compound; symmetry; system; measured; functional; remark; result
A15 Mo3Si; Pm-3n; -; formation enthalpy -125 kJ/mol (give or take 0.016, at 298 K, by combustion calorimetry); DFT (PBEsol); -; formation energy -0.37 eV/atom
Ta4AlGa; I422; -; -; DFT (PBEsol); -; volume 16.6 Å³/atom
Mo3TiTa2; P4/mmm; -; -; PET-OMat-S (machine-learned potential); -; bulk modulus 198 GPa
PbInScCl6; P312; lattice parameters set to ScInPbBr6 values; -; PET-OMat-S (machine-learned potential); without LO-TO splitting; highest zone-center phonon frequency 240 cm-1
SrMgAu2Si2; P-3m1; -; -; HSE06 hybrid DFT; -; lowest optical phonon at the zone centre (negative if imaginary) 59.44 cm⁻¹
Pb3BaTe4; Cmmm; -; -; DFT (PBEsol); -; formation energy -0.70 eV/atom
NiPdO2; R-3m; ε_biax = -1% in the (0001) plane; -; DFT-LDA; -; "density of states within about 0.2 eV of the Fermi level 0.597 states/eV per atom; mean Fermi velocity 3.197 10⁵ m/s; energy relative to the unstrained cell 2.430 meV/atom; mean in-plane stress, positive in tension -3.570 GPa"
Fe5ZrO3; P31m; -; -; DFT (PBEsol); -; volume 10.9 Å³/atom